First-principles data

Compound  Space group  System  experiment  Functional  Result
Al2Ga6NP7  Pm, no. 6  biaxial ε∥ = +1.6%, (100) plane  -  PBE  length of lattice vector a 9.283 angstrom; lattice parameter b 3.879 angstrom; unit-cell edge length c 9.479 angstrom; density 3.655 g/cm3; mean nearest-neighbour distance 2.292 angstrom; min. P–1NN distance 2.350 angstrom
Fe5Ti3  Im-3m, no. 229  -  -  PBEsol  length of lattice vector a 5.776 angstrom; density 7.288 g/cm3; mean nearest-neighbour distance 2.501 angstrom; min. Fe–1NN distance 2.501 angstrom; maximum distance from Fe to its first-shell neighbors 2.501 angstrom
RbH8InN4  P4/n, no. 85  biaxial ε∥ = -0.75%, (001) plane  -  PBEsol  length of lattice vector a 7.534 angstrom; unit-cell edge length c 5.453 angstrom; density 2.837 g/cm3; mean nearest-neighbour distance 1.244 angstrom; min. H–1NN distance 1.028 angstrom; maximum distance from H to its first-shell neighbors 1.030 angstrom
NiCoIrSi6  P3m1, no. 156  under 4.5 GPa  -  PBEsol  length of lattice vector a 3.818 angstrom; unit-cell edge length c 9.427 angstrom; density 6.674 g/cm3; mean nearest-neighbour distance 2.296 angstrom
ordered Cr3P0.5As1.5  Cmc2_1, no. 36  -  -  PBE  length of lattice vector a 3.511 angstrom; lattice parameter b 12.89 angstrom; unit-cell edge length c 12.43 angstrom
HfVS2Se2  -  ultrathin sheet, uniaxial strain of +1% parallel to the shortest primitive vector  -  PBEsol  length of lattice vector a 3.491 angstrom; lattice parameter b 5.991 angstrom; mean nearest-neighbour distance 2.449 angstrom; distance between the outermost atomic planes 3.087 angstrom; min. Hf–1NN distance 2.480 angstrom; maximum distance from Hf to its first-shell neighbors 2.659 angstrom
Li  Fm-3m  -  a = 4.379 Å (fcc, 79 K), density = 0.5445 g/cm³ (ccp, 78 K)  PBEsol  length of lattice vector a 4.312 angstrom; density 0.575 g/cm3; mean nearest-neighbour distance 3.049 angstrom
LaTaO4  Cmc21  -  a = 3.935, b = 14.757, c = 5.633 Å (diffraction, on the paper's own axes)  PBE  length of lattice vector a 3.972 angstrom; lattice parameter b 14.99 angstrom; unit-cell edge length c 5.665 angstrom; density 7.557 g/cm3; mean nearest-neighbour distance 2.040 angstrom; min. La–1NN distance 2.387 angstrom
Sn6S5Se  Amm2, no. 38  biaxial ε∥ = -3%, (001) plane  -  rev-vdW-DF2  length of lattice vector a 12.03 angstrom; lattice parameter b 3.991 angstrom; unit-cell edge length c 11.78 angstrom; density 5.589 g/cm3; mean nearest-neighbour distance 2.655 angstrom; min. Sn–1NN distance 2.628 angstrom
AlGa2ScN4  P-42m, no. 111  biaxial ε∥ = -1%, (001) plane  -  PBEsol  length of lattice vector a 4.534 angstrom; unit-cell edge length c 4.571 angstrom; density 4.726 g/cm3; mean nearest-neighbour distance 1.938 angstrom; min. N–1NN distance 1.906 angstrom; maximum distance from N to its first-shell neighbors 2.050 angstrom
ZrTi2MoSi8  C222  -  -  PBE  length of lattice vector a 8.370 angstrom; lattice parameter b 8.673 angstrom; unit-cell edge length c 4.842 angstrom; density 4.796 g/cm3; mean nearest-neighbour distance 2.553 angstrom; min. Zr–1NN distance 2.657 angstrom
HfSrO3  P4/mbm, no. 127  -  HfSrO3 (orthorhombic perovskite, Pnma): density = 7.6 g/cm³  r2SCAN  length of lattice vector a 5.739 angstrom; unit-cell edge length c 4.137 angstrom; density 7.657 g/cm3; mean nearest-neighbour distance 2.181 angstrom; minimum pair distance r_min around Hf sites 2.067 angstrom